Within r2SCAN+DMFT at 600 K with a fixed double counting, Li3Mn3Sn2 (C2/m) (double counting: fixed, bands: r2scan, kelvin: 600) is found to have a relative change in resistivity for a tenfold reduction in the assumed scattering rate of 1 %, a paramagnetic PF (DMFT, 600 K) of 0.0 μW/(cm K²) and a κ_e(600 K) from paramagnetic DMFT of 5.1 W/mK.
Mg2MnCu3Sb3 (Imm2) (double counting: following, bands: r2scan, kelvin: 600) was studied in r2SCAN+DMFT at 600 K with no U on the anions, where its relative change in resistivity for a tenfold reduction in the assumed scattering rate equals 87 %.
Within DFT (r2SCAN), Ti4TaN3 (titanium tantalum nitride) (R-3m) is found to have a shear modulus of elasticity of 110 GPa and a Young's modulus of 286 GPa.
ZnSi3P2 (I-4m2) was studied in hybrid DFT (HSE06), where its cell volume per atom equals 19.5 Å^3/atom.
Al4O11As2 (P-1) (temperature: 300) was studied in HSE06+D3, where its lattice thermal conductivity along the most conductive direction at room temperature from the Boltzmann transport equation with HSE06 equals 7.88 W/mK, its average isotopically pure lattice thermal conductivity at room temperature (BTE, HSE06) equals 5.66 W/mK, its HSE06-BTE ratio of four-phonon to total scattering for heat-conducting modes at room temperature equals 14.8 %, its phonon mean free path at 50% cumulative lattice thermal conductivity at room temperature (BTE, HSE06) equals 14.4 nm, its aa component of the lattice thermal conductivity tensor at room temperature (phonon Boltzmann equation, DFT-HSE06) equals 7.13 W/mK and its BTE-calculated LTC along the b axis at room temperature using HSE06 equals 6.90 W/mK.
Li3Sr2NbP4 (P-3m1) (temperature: 900, bands: hse06, doping: 19) was studied in r2SCAN's bands fitted to HSE06's (with spin-orbit coupling), where its E_g used (HSE06+SOC, < 0 for band overlap) equals 1.04 eV.
TiV2N3 (titanium vanadium nitride) (R-3m) was studied in DFT (r2SCAN), where its bulk modulus B_0 equals 323 GPa.
TiP-type HfP was studied in DFT (r2SCAN), where its shear modulus of elasticity equals 90 GPa and its Young's modulus equals 227 GPa.
Within DFT (r2SCAN), Sr3NdF9 (strontium neodymium fluoride) (P4mm) (remark: 4f moments left out) is found to have a net spin moment of 0.00 Bohr magnetons per atom.
Within AMSET without the carriers' screening of phonons (r2SCAN's bands fitted to HSE06's, with spin-orbit coupling), Ag2CdSiTe4 (I-4) (temperature: 600, bands: hse06, carriers: holes, doping: 19) is found to have a hole mobility at 600 K (AMSET) of 30 cm2/V·s, an AMSET-calculated p-type mobility at 600 K along the axis with the second-highest mobility of 28 cm2/V·s, a relative contribution of polar optical phonons to hole scattering in the pure crystal at 600 K of 90 %, an intrinsic hole–polar-phonon scattering rate at 600 K of 83.0 per ps, a hole mobility at p = 10¹⁹ cm⁻³ and 600 K (AMSET) of 25 cm2/V·s and an electrical conductivity σ computed with AMSET for 10¹⁹ cm⁻³ hole doping at 600 K of 39 S/cm.
Tb3PS2 (Immm) was studied in DFT (r2SCAN), where its reflectivity difference ΔR between polarisations at λ = 555 nm equals 6 points.
Within DFT (r2SCAN), Cu3ZnS8 (copper zinc sulfide) (R-3) is found to have an optical transmission window width above the lowest-energy plasmon of 0.00 eV, a width of the hyperbolic energy window of 0.00 eV, a chroma C* of 21, a L* value of 48, an a* (redness/greenness) of -9 and a CIELAB yellow-blue coordinate b* of -19.
The (001) face of Pb2Re2O9 (lead rhenium oxide) (C2/c) was studied in DFT (r2SCAN), where its surface energy per unit area equals 0.11 J/m2.
The (001) face of Sc5O6 (scandium oxide) (C2/m) was studied in DFT (r2SCAN), where its work function equals 3.25 eV.
Within hybrid DFT (HSE06), zinc-blende CdS (F-43m) is found to have a cell volume per atom of 25.5 Å^3/atom. Experimentally, CdS (F-43m) has a volume of 24.81 Å³/atom (diffraction).
Nb3O7F (Cmm2) was studied in hybrid DFT (HSE06), where its theoretical minimum direct band gap equals 3.36 eV, its mass per unit volume equals 5.02 g/cm³ and its ΔE vs. competing phases equals 67 meV per atom. As measured, Nb3O7F (orthorhombic, Cmmm) has a density of 4.37 g/cm³ (calculated from X-ray cell).
Within DFT (r2SCAN), TlRaO3 (thallium radium oxide) (I4/mcm) is found to have a shear modulus of elasticity of 43 GPa and a Young's modulus of 112 GPa.
K2BiVO6 (Pnma) was studied in DFT (r2SCAN), where its mass per unit volume equals 4.22 g/cm³, its ΔE vs. competing phases equals 43 meV per atom and its cohesive energy of the solid equals 4.46 eV atom⁻¹.
Within HSE06 with spin-orbit coupling where it matters, at 300 K, MgAs2Cl2 (P-3m1) is found to have a m*_DOS,h (HSE06) of 0.80 m_e.
Within DFT (r2SCAN), Y2ZrNb2B10 (yttrium zirconium niobium boride) (P6mm) (spin-orbit: if heavy) is found to have a minimum over directions of the phonon-limited resistivity ρ at room temperature (r2SCAN, with SOC correction if any) of 9.59 μΩ cm, a resistivity anisotropy ρ_max/ρ_min (r2SCAN, with any spin-orbit correction) of 2.01, a ρ_ph(77 K) from Ziman's formula (r2SCAN, with any SOC correction) of 0.61 μΩ cm, a phonon-limited TCR at room temperature (r2SCAN, including any SOC correction) of 0.517 % per K, a Drude scattering time τ at room temperature of 30.4 fs and a r2SCAN plasma frequency of 3.74 eV.
Ba2GeAs2P2 (I2_12_12_1) (temperature: 600, carriers: electrons, doping: 19) was studied in AMSET, without screening, in r2SCAN with spin-orbit coupling, where its n-type carrier mobility at 600 K computed with AMSET equals 6 cm2/V·s, its S (AMSET, n_e = 10¹⁹ cm⁻³, T = 600 K) equals -504 uV/K and its AMSET power factor at 600 K and optimal electron doping equals 12.5 μW/(cm K²).
FePS3 (C2/m) was studied in r2SCAN+rVV10, where its heat of formation equals -0.41 eV atom⁻¹.
Within r2SCAN+rVV10, Li5Ir4F (lithium iridium fluoride) (P6_3/mmc) is found to have a bulk modulus B_0 of 152 GPa.
GaSn2Ge2 (gallium tin germanide) (I4_1/amd) was studied in r2SCAN+rVV10, where its unscreened plasma frequency along a equals 3.75 eV, its plasma frequency for light polarized along b equals 3.75 eV, its plasma frequency ω_p along c equals 3.26 eV and its maximum directional plasma frequency ω_p,max equals 3.75 eV.